RhNiAs (P4/nmm): calculated and measured properties

Lattice constant c: measured: 6.161 Å (diffraction) | calculated: PBEsol 6.112 Å
Lattice constant a: measured: 3.565 Å (diffraction); 3.55 Å (zaccariniite, Cu2Sb type) | calculated: PBEsol 3.558 Å
Density: measured: 10.09 g/cm³ (zaccariniite); 10.19 g/cm³ (zaccariniite, Cu2Sb type, calculated from X-ray cell) | calculated: rev-vdW-DF2 9.91 g/cm³; r²SCAN+rVV10 10.11 g/cm³; r2SCAN 10.01 g/cm³; PBEsol 10.15 g/cm³; PBE 9.75 g/cm³
Volume: measured: 13.05 Å³/atom (diffraction); 12.93 Å³/atom (diffraction) | calculated: PBE 13.43 Å³/atom; rev-vdW-DF2 13.22 Å³/atom; PET-OMat-S (machine-learned potential) 13.36 Å³/atom; LAK 13.67 Å³/atom; r2SCAN 13.08 Å³/atom; SevenNet-l3i5 (machine-learned potential) 13.41 Å³/atom; PET-MAD-S 1.6 (machine-learned potential) 13.07 Å³/atom; r²SCAN+rVV10 12.95 Å³/atom; MACE-MPA-0 (machine-learned potential) 13.37 Å³/atom; PBEsol 12.9 Å³/atom